Simulation summary

1. CaPbHf2O6 [P4/mmm, #123]: r2SCAN shear modulus (Hill average) 91.22 GPa, Young's modulus (Hill average) 233.5 GPa, elastic constant C11 363.1 GPa, elastic constant C12 84.07 GPa, elastic constant C13 84.03 GPa
2. Na6CS [P-6m2, #187]: MACE-MPA-0 (machine-learned potential) volume 22.0 Å³ per atom
3. ordered MgS0.1Se0.8Te0.1 [Cm, #8]: PET-MAD-S 1.6 (machine-learned potential) bulk modulus 47 GPa
4. PbTiO3 [R3m, #160]: PET-OMat-S (machine-learned potential) volume 13.0 Å³ per atom [lab value: PbTiO3 (P4mm): volume = 12.66 Å³/atom (90 K, diffraction)]
5. zinc-blende AlN, +2% biaxial strain in the (111) plane, other dimensions held: r2SCAN lowest optical phonon at the zone centre (negative if imaginary) 620.0 cm⁻¹
6. ZnGa2SiO6 [I4/m, #87]: MACE-MPA-0 (machine-learned potential) volume 10.6 Å³ per atom
7. ordered K1.5Li0.5O [Pn-3m, #224]: PBEsol energy of formation -1.05 eV per atom
8. ordered GaAs0.5P0.5 [Cm, #8], -1% uniaxial strain along [001]: PBEsol volume 21.2 Å³ per atom
9. WSeTe [P-3m1, #164], +2% biaxial strain in the (0001) plane: SevenNet-0+D3(BJ) (machine-learned potential) lowest optical phonon at the zone centre (negative if imaginary) 16.76 cm⁻¹
10. ordered PbHf0.5Ti0.5O3 [I4mm, #107], at 7.5 GPa: r2SCAN (remark: doubtful) mean electron mass 0.88 electron masses
11. ordered Si0.5Ge0.5 [P3m1, #156]: r2SCAN elastic Debye temperature 473.0 K
12. Cs2ZnSeSO6 [R-3m, #166], R-3m order with 0% unlike pairs: PBEsol energy relative to the R3m order 3.560 meV/atom
13. LuSbO4 [P2_12_12, #18]: PBE density 7.738 g/cm³, mean distance to the nearest neighbour 2.030 Å, lattice constant a 4.926 Å, lattice constant b 5.310 Å, lattice constant c 5.920 Å, mean distance from the Sb site to its 7 nearest neighbours 2.233 Å
14. PbBi2SnO6 [R3], -1% biaxial strain in the (10-10) plane: RPBE hole mass (harmonic mean over directions) 1.311 m_e
15. Hf2Ta3C5 [C2/m, #12]: PBE volume 11.7 Å³ per atom
16. MgO: PBEsol computed smallest direct gap 4.395 eV [lab value: band gap = 7.8 eV]